DFT results

Within r²SCAN+rVV10, Ba4PtSe3 (space group R-3m) is found to have an average volume per atom of 35.0 Å3/atom.

Within r2SCAN, Ba4Cd (space group I4/mmm) is found to have an average volume per atom of 55.1 Å3/atom.

Within r2SCAN, Ni2BH (space group I4/mcm) is found to have an average volume per atom of 7.0 Å3/atom.

Within r²SCAN+rVV10, KNa4I4Cl (space group I4/m) is found to have an average volume per atom of 32.5 Å3/atom.

SmHg2 (space group P6/mmm) was studied in r2SCAN, where its average volume per atom equals 24.6 Å3/atom.

Within r2SCAN, W3IrPt2 (space group P-6m2) is found to have an average volume per atom of 15.2 Å3/atom.

Li3NbS4 (space group P-43m) was studied in r²SCAN+rVV10, where its average volume per atom equals 26.9 Å3/atom.

Within r²SCAN+D3, Sr2CdCl4F2 (space group P-4m2) is found to have an average volume per atom of 22.3 Å3/atom.

Within r2SCAN, SrAu4In2 (space group I4/mmm) is found to have an average volume per atom of 21.5 Å3/atom.

Within r²SCAN+rVV10, NaNbBr2Cl6 (space group P-1) is found to have an average volume per atom of 28.4 Å3/atom.

lithium bisulfide (LiHS) (space group Ama2) was studied in vdW-DF3-opt2, where its average volume per atom equals 15.3 Å3/atom. As measured, it has a volume of 15.90 Å³/atom (diffraction).

Within r2SCAN, Cs2Ge2Br3Cl3 (space group P1) is found to have an average volume per atom of 37.7 Å3/atom.

CaBe2Ge2 (space group I4/mmm) was studied in r²SCAN+rVV10, where its average volume per atom equals 15.9 Å3/atom. Experimentally, CaBe2Ge2 (P4/nmm) has a volume of 16.03 Å³/atom (diffraction).

Yb3LuPd4 (space group Im-3m) was studied in r2SCAN, where its average volume per atom equals 20.5 Å3/atom.

Nb2TcBe (space group Fm-3m) was studied in r2SCAN, where its average volume per atom equals 15.1 Å3/atom.

Within r2SCAN, KCoO2 (space group P6_3/mmc) is found to have an average volume per atom of 11.0 Å3/atom. In experiments on KCoO2 (P4/nmm), the volume is 14.36 Å³/atom (diffraction).

Within r²SCAN+rVV10, TaO2I (space group Cm) is found to have an average volume per atom of 19.9 Å3/atom.

Hg2UO4 (space group P2/m) was studied in r²SCAN+rVV10, where its average volume per atom equals 17.5 Å3/atom.

Within r²SCAN+rVV10, RbBCl4 (space group I4_1/a) is found to have an average volume per atom of 26.5 Å3/atom.

Within r²SCAN+rVV10, HfGeTe2Se (space group P2_1/m) is found to have an average volume per atom of 29.4 Å3/atom.

disodium trithiocarbonate (Na2CS3) (space group P-62m) was studied in r2SCAN, where its average volume per atom equals 20.8 Å3/atom.

Within r2SCAN, CsKLi12S7 (space group P-6) is found to have an average volume per atom of 17.0 Å3/atom.

NdSbTe (space group P4/nmm) was studied in r²SCAN+rVV10, where its average volume per atom equals 29.7 Å3/atom.

Na4Au3 (space group I-43d) was studied in PBEsol, where its average volume per atom equals 23.4 Å3/atom.

SnO (space group Fm-3) was studied in r2SCAN, where its average volume per atom equals 33.8 Å3/atom. In experiments on SnO (P4/nmm), the volume is 18.13 Å³/atom (296 K, diffraction).

CdIn3Sb4 (space group P-43m) was studied in r²SCAN+rVV10, where its average volume per atom equals 34.4 Å3/atom.

ZrSCl6 (space group P-1) was studied in r²SCAN+rVV10, where its average volume per atom equals 27.8 Å3/atom.

Hf3Nb3Sn2B (space group P-62m) was studied in r2SCAN, where its average volume per atom equals 18.9 Å3/atom.

Within r²SCAN+rVV10, SbOCl (space group Pnma) is found to have an average volume per atom of 22.2 Å3/atom. Experiment gives SbOCl (P21/c) a volume of 22.66 Å³/atom (diffraction).

SrPdAg (space group P-6m2) was studied in r2SCAN, where its average volume per atom equals 24.9 Å3/atom.

(AsI3)(PI3) (space group P3) was studied in r²SCAN+rVV10, where its average volume per atom equals 40.0 Å3/atom.

Within r2SCAN, CaMg2Pt2 (space group P4/mmm) is found to have an average volume per atom of 20.5 Å3/atom.